Computed values

Hg3SnS4 (P-43m)
functional: TASK
hole conductivity effective mass (directional harmonic mean): 1.055 mₑ

MgAg2SiS2Se2 (C2)
functional: PET-MAD-S 1.6 (machine-learned potential)
modulus of rigidity (Hill average): 15.81 GPa
VRH-averaged elastic modulus E: 43.21 GPa
VRH Poisson's ratio: 0.366
aggregate compressional wave velocity VP: 4.142 km s⁻¹
transverse sound velocity vt of the polycrystalline aggregate: 1.902 km s⁻¹
θD^el: 223.5 K

BaSrH2Br4 (P1), P1 order with 58% unlike pairs
functional: PBE0
calculated band gap Eg: 6.38 eV

InAuAg2 (P4/mmm)
functional: HSE06
DOS within ~0.2 eV of EF: 0.239 states/eV per atom
Fermi-surface average of vF: 14.42 10⁵ m/s

CSe2 (Pa-3)
functional: vdW-DF2
average volume per atom: 33.2 Å³ per atom

Bi2AuZr6 (P-62m)
functional: r²SCAN
lowest zone-center optical phonon frequency (negative if imaginary): 77.28 cm^-1

AuCrSc2C (Cmmm), 120-degree spiral spin configuration
functional: WC
remark: doubtful
E − E(FM start): 29.90 meV per Cr atom

tetragonal pentamolybdenum trisilicide, at a pressure of 2 GPa
functional: PBEsol
average volume per atom: 14.0 Å³ per atom
measured: Mo5Si3 (I4/mcm) at ambient pressure: volume 14.17 Å³/atom (diffraction)

MnFe8Ru3Pd4 (P4mm)
functional: PBEsol+SOC
remark: doubtful
magnetization M: 0.90 μB/atom

Nb2PdTe4 (C2/m)
functional: HISS
calculated band gap Eg: 0.00 eV

AlCdZr2 (P4/mmm)
functional: PBEsol
remark: without LO-TO splitting
highest Γ-point phonon frequency: 313 cm^-1

PdNiZr2 (Pmc2_1)
functional: MACE-MPA-0 (machine-learned potential)
lowest zone-center optical phonon frequency (negative if imaginary): 79.93 cm^-1

AlGaInN3 (P3m1)
functional: r²SCAN
mass density: 5.649 g cm⁻³
average nearest-neighbour interatomic distance: 1.941 Å
lattice parameter a: 3.263 Å
lattice constant c: 8.082 Å
mean bond length between the N site and its 4 nearest neighbours: 2.009 Å

Fe2Co5Ni (I4/mmm), -2% uniaxial strain along [001]
functional: EAM (force field)
strain energy per atom: 0.578 meV atom⁻¹
uniaxial normal stress (compression negative): -0.824 GPa

Hf2TiWAlN5 (Imm2), +2% axial strain in the [010] direction
functional: PBEsol
DOS within ~0.2 eV of EF: 0.384 states/eV per atom
strain energy per atom: 6.751 meV atom⁻¹
uniaxial normal stress (compression negative): 10.21 GPa

C14H4S12 (P-1)
functional: TASK
calculated direct gap Eg,dir: 1.466 eV

Pb5CoGd (P4/mmm), (001) plane strained biaxially by +2%
functional: HSE06
calculated band gap Eg: 0.00 eV

Mo3Pt2NiSi3 (P3m1)
functional: PBEsol
average volume per atom: 16.0 Å³ per atom

PtNb (P4/nmm)
functional: SCAN
DOS within ~0.2 eV of EF: 0.611 states/eV per atom
Fermi-surface average of vF: 4.749 10⁵ m/s

GaTi3C (Pm-3m), (001) plane strained biaxially by -3%
functional: HSEsol+SOC
average volume per atom: 13.1 Å³ per atom

Al2CoSr (P2_1/m)
functional: OFR2
DOS within ~0.4 eV of EF: 0.722 states/eV per atom

NiMnS2O8 (P-3m1)
functional: HSE06
calculated band gap Eg: 5.02 eV

ZnHf (P4/nmm)
functional: r²SCAN
enthalpy of formation: -0.16 eV/atom

SnMgBr6 (R-3)
functional: HSE06
enthalpy of formation: -1.01 eV/atom